{"formula": "GaNbS4", "sg": "P2/m", "case": "-1% biaxial strain in the (100) plane", "xc": "PBE+D3(BJ)", "V/N [Å³ per atom]": 19}
{"formula": "tetragonal CsSnClI2", "sg": "#123", "xc": "MACE-MPA-0 (machine-learned potential)", "V/N [Å³ per atom]": 45}
{"formula": "rhombohedral Ta5NbN6", "sg": "#146", "case": "at p = 9 GPa", "xc": "DFT-PBEsol", "V/N [Å³ per atom]": 12}
{"formula": "monoclinic GeSi5N8", "sg": "#6", "case": "under biaxial strain of +2% in the (001) plane", "xc": "PET-OMat-S (machine-learned potential)", "V/N [Å³ per atom]": 11}
{"formula": "orthorhombic Hf3MoN2", "sg": "#44", "xc": "MACE-MPA-0 (machine-learned potential)", "V/N [Å³ per atom]": 15}
{"formula": "hexagonal Mg2Ni", "case": "under biaxial strain of +1.2% in the (11-20) plane", "xc": "DFT-PBE", "V/N [Å³ per atom]": 17, "observed": "unstrained Mg2Ni (P6222): volume = 17.25 Å³/atom (diffraction)"}
{"formula": "hexagonal SnGe", "sg": "#186", "xc": "DFT-PBEsol", "V/N [Å³ per atom]": 28}
{"formula": "antifluorite dilithium telluride", "xc": "MACE-MPA-0 (machine-learned potential)", "V/N [Å³ per atom]": 23, "observed": "volume = 22.93 Å³/atom (diffraction)"}
{"formula": "trigonal InAlN2", "sg": "#156", "case": "under uniaxial strain of -4.5% in the [0001] direction", "xc": "WC", "V/N [Å³ per atom]": 13}
{"formula": "tetragonal LiCuH2", "sg": "#123", "xc": "DFT-r2SCAN", "V/N [Å³ per atom]": 8}
{"formula": "W3MoSi8", "sg": "C2/m", "xc": "DFT-PBEsol", "V/N [Å³ per atom]": 13}
{"formula": "monoclinic Pt2SSe3", "sg": "#11", "xc": "rev-vdW-DF2", "V/N [Å³ per atom]": 20}
{"formula": "tetragonal ReMn5Pt2", "sg": "#123", "case": "under biaxial strain of -3% in the (001) plane", "xc": "DFT-PBE", "V/N [Å³ per atom]": 13}
{"formula": "monoclinic WMoSSe3", "sg": "#8", "case": "under biaxial strain of -2.4% in the (100) plane", "xc": "PBE+D3(BJ)", "V/N [Å³ per atom]": 18}
{"formula": "tetragonal Ag4BaN2", "sg": "#141", "xc": "DFT-PBE", "V/N [Å³ per atom]": 20}
{"formula": "rhombohedral PtCoNi6", "sg": "#166", "xc": "PET-OMat-S (machine-learned potential)", "V/N [Å³ per atom]": 12}
{"formula": "orthorhombic Fe2PtNi", "sg": "#25", "xc": "EAM (force field)", "V/N [Å³ per atom]": 12}
{"formula": "cubic TiGeO4", "sg": "#216", "case": "at p = 4.5 GPa", "xc": "rigid-ion Morse (force field)", "V/N [Å³ per atom]": 21}
{"formula": "monoclinic Ga4Al2P5Sb", "sg": "#8", "xc": "MACE-MPA-0 (machine-learned potential)", "V/N [Å³ per atom]": 22}
{"formula": "RbO3Br", "sg": "R3m", "xc": "DFT-r2SCAN", "V/N [Å³ per atom]": 18}
{"formula": "rhombohedral PdAu2In3", "sg": "#160", "case": "at p = 2 GPa", "xc": "DFT-r2SCAN", "V/N [Å³ per atom]": 22}
{"formula": "trigonal SnGeO4", "sg": "#164", "xc": "DFT (LDA)", "V/N [Å³ per atom]": 12}
{"formula": "indium monoantimonide-I", "case": "under uniaxial strain of +2% in the [110] direction", "xc": "PBE+D3", "V/N [Å³ per atom]": 36, "observed": "unstrained InSb (F-43m): volume = 33.98 Å³/atom (diffraction)"}
{"formula": "rhombohedral GaBAs2", "sg": "#160", "case": "under biaxial strain of -1% in the (10-10) plane", "xc": "DFT-PBEsol", "V/N [Å³ per atom]": 18}